Simulation summary

[r²SCAN+rVV10] AgGa4 (space group P4/mmm): calculated electronic band gap = 0.00 eV
[r²SCAN+rVV10] LaMgAsI2 (space group P2/m): calculated electronic band gap = 1.20 eV
[DFT (r2SCAN)] Mg6Al2Si (space group P-62m): calculated electronic band gap = 0.00 eV
[hybrid DFT (HSE06)] BaAu2O4 (space group I4_1/a): calculated electronic band gap = 3.10 eV
[DD-r²SCANH with spin-orbit coupling] PbAs2O6 (space group P-31m): calculated electronic band gap = 4.65 eV
[hybrid DFT (HSE06)] Rb2ZnSiTe4 (space group I-42m): calculated electronic band gap = 1.87 eV
[hybrid DFT (HSE06)] tetragonal double perovskite Sr2GaSbO6: calculated electronic band gap = 3.31 eV [observed: band gap 3.83 eV (B-site ordered tetragonal double perovskite, powder, 300 K, diffuse reflectance)]
[r²SCAN+rVV10] PdSiS (space group Pca2_1): calculated electronic band gap = 0.65 eV
[r²SCAN+rVV10] Zr5OsSn2 (space group I4/mcm): calculated electronic band gap = 0.00 eV
[DFT (r2SCAN)] TmCuO3 (space group R3c) (remark: 4f levels left out): calculated electronic band gap = 0.82 eV
[GW (G0W0@r²SCAN)] rhombohedral perovskite LaAlO3, start: r²SCAN: calculated electronic band gap = 6.05 eV [observed: band gap 5.6 eV (perovskite)]
[HSE06 with spin-orbit coupling] NaAuTe (space group Cmme): calculated electronic band gap = 1.88 eV